Benchmark for C6H12P6O2N8Cl6 (P-1)

Volume: experiment: 13.02 Å³/atom (120 K, diffraction) | calculated: r²SCAN+rVV10 12.78 Å³/atom